Computed values

When K2ScF5 (P4/mmm) is calculated with PET-MAD-S 1.6 (machine-learned potential), the atomic volume is 18 Å³ per atom. When Mo2CSi (Pmn21) is calculated with MACE-MPA-0 (machine-learned potential), the atomic volume is 13 Å³ per atom. When CoPt7Ge2 (Cm) is calculated with DFT (r2SCAN), the atomic volume is 16 Å³ per atom. We ran DFT (LDA) on MgCdZn2S4 (R3m) (uniaxially strained by -1.2% along [11-20]) and found that its atomic volume is 21 Å³ per atom. When Ca3AlO (Pm-3m) is calculated with HSE03, the atomic volume is 23 Å³ per atom. We ran DFT (r2SCAN) on CuSi (Immm) and found that its atomic volume is 14 Å³ per atom. When BiSbSTe2 (Cm) (uniaxially strained by -2% along [010]) is calculated with r2SCAN+D3(BJ), the atomic volume is 31 Å³ per atom. We ran hybrid DFT (HSE06) on AgF (P63/mmc) (biaxial ε∥ = +2.4%, (0001) plane) (remark: doubtful: it relaxed to a cell whose proportions differ from the given one's by over 8%) and found that its atomic volume is 16 Å³ per atom. When unstrained AgF (Fm-3m) is measured, the volume is 14.89 Å³/atom (diffraction).